[DFT (LDA)] Ge7Si5 [Cm] (remark: doubtful: it includes the strain energy of another functional's geometry): heat of formation = 0.03 eV atom⁻¹
[DFT-PBEsol] In₂AlP₃ [P3m1]: heat of formation = -0.31 eV atom⁻¹
[DFT-r2SCAN] Pd₄Ni₂Sn₂Ge [Pm]: heat of formation = -0.35 eV atom⁻¹
[PW91] Ti2CoNiSi2 [Pmn21] (remark: doubtful: it includes the strain energy of another functional's geometry): heat of formation = -0.82 eV atom⁻¹
[DFT-PBE] In2AlGaAsSb3 [Amm2] (remark: doubtful: it includes the strain energy of another functional's geometry): heat of formation = -0.14 eV atom⁻¹
[PBE+D3(BJ)] YMoSe3 [P3m1]: heat of formation = -0.79 eV atom⁻¹
[PBE+D3(BJ)] 1T-HfS2 [P-3m1], sheet, 1 layer: heat of formation = -1.60 eV atom⁻¹
[PBE+D3(BJ)] TaNb₂Se₆ [C2/m]: heat of formation = -0.83 eV atom⁻¹
[PBE+D3(BJ)] HfSnS₂Se₂ [Pm], two-dimensional crystal, 1L: heat of formation = -0.84 eV atom⁻¹
[SevenNet-0 (machine-learned potential)] Cs₂Pd₃Se₄ [Fmmm]: heat of formation = -0.76 eV atom⁻¹
[DFT-PBE] GaAlSe3 [R32]: heat of formation = -0.58 eV atom⁻¹
[DFT-PBE] tetragonal SrTiO3 [I4/mcm]: heat of formation = -3.16 eV atom⁻¹ [experimental value: SrTiO3 (Pm-3m): formation enthalpy -1671 kJ/mol (298 K, Kubaschewski's thermochemical tables)]
[MACE-MPA-0 (machine-learned potential)] ScInN2 [R-3m]: heat of formation = -0.81 eV atom⁻¹
[PBEsol+D3(BJ)] wurtzite GaN [P63mc] (remark: doubtful: it includes the strain energy of another functional's geometry): heat of formation = -0.59 eV atom⁻¹ [experimental value: formation enthalpy -37.7 kcal/mol, or -0.817 eV/atom (standard heat of formation extracted from N2 equilibrium pressure curve, equilibrium N2 pressure)]
[SevenNet-0 (machine-learned potential)] RuCoAl2 [P4/mmm]: heat of formation = -0.68 eV atom⁻¹
[DFT-PBE] Pt₃Ni₅Ge₂Si₂ [P3m1] (remark: doubtful: it includes the strain energy of another functional's geometry): heat of formation = -0.37 eV atom⁻¹